DFT results

Within PBEsol, AgAlGe (#216) is found to have a volume of 19.1 Å³ per atom. WReO6 (#123) was studied in MACE-MPA-0 (machine-learned potential), where its energy relative to the P4/mbm order equals 5.162 meV/atom. In the lab, MnTe (P63/mmc) shows an ordered moment of 5 μB (NiAs type, for Mn). Within LDA, MnTe (#194) is found to have a density of states within about 0.2 eV of the Fermi level of 0.564 states/eV per atom, a mean Fermi velocity of 2.742 10⁵ m/s and a largest spin moment on one atom of 3.483 μB. Co4N (Pm-3m) (spins alternating (111) planes) was studied in PBEsol, where its density equals 8.541 g/cm³ and its mean distance to the nearest neighbour equals 1.973 Å. Within PBE, Nb2CO (#187) is found to have a density of states within about 0.2 eV of the Fermi level of 0.124 states/eV per atom. Within PBE+D3(BJ), BiSbSeTe2 (#1) (+2.25% [100]/[001] shear strain) (remark: doubtful: it relaxed to a cell whose proportions differ from the given one's by over 8%) is found to have an energy relative to the unstrained cell of 1.935 meV/atom and a shear stress of 0.860 GPa. Within WC, Cu3S4 (#227) is found to have a calculated band gap of 0.00 eV. Na5AgF6 (#10) was studied in PET-MAD-S 1.6 (machine-learned potential), where its shear modulus (Hill average) equals 25.82 GPa, its Young's modulus (Hill average) equals 66.90 GPa, its Poisson's ratio (Hill average) equals 0.296, its longitudinal speed of sound in a polycrystal equals 4.919 km/s, its transverse speed of sound in a polycrystal equals 2.649 km/s and its elastic Debye temperature equals 377.7 K. Experimentally, unstrained GaN (cubic, F-43m) has a band gap of 3.3 eV. Within PBE, zinc-blende GaN (uniaxial strain ∥ [111]: +1%) is found to have a calculated band gap of 1.67 eV. Y3InAlN5 (Cm) was studied in PET-OMat-S (machine-learned potential) (remark: without LO-TO splitting), where its top optical phonon equals 579 cm⁻¹. In the lab, WSSe (P3m1) shows an optical gap of 1.9 eV (film, 1 layer, 0 K, photoluminescence). Within PBE+D3(BJ), WSSe (#187) is found to have a calculated band gap of 0.83 eV. Within EAM (force field), PtCu5Al2 (R-3m) is found to have a bulk modulus of 98 GPa. Sr2HfRuO6 (#87) (uniaxial strain ∥ [110]: -2.4%) was studied in PBE, where its volume equals 13.0 Å³ per atom. Within PBE+D3(BJ), SnSSe (#186) (remark: without LO-TO splitting) is found to have a top optical phonon of 318 cm⁻¹. Within PBEsol, BaCl2 (#225) (in the unit cell of SrCl2) is found to have a Poisson's ratio (Hill average) of 0.385, a longitudinal speed of sound in a polycrystal of 4.332 km/s, a transverse speed of sound in a polycrystal of 1.877 km/s and an elastic Debye temperature of 208.9 K. Within LDA, MgCdZn6O8 (#8) (ε_biax = -0.5% in the (001) plane) is found to have a mean electron mass of 0.16 electron masses.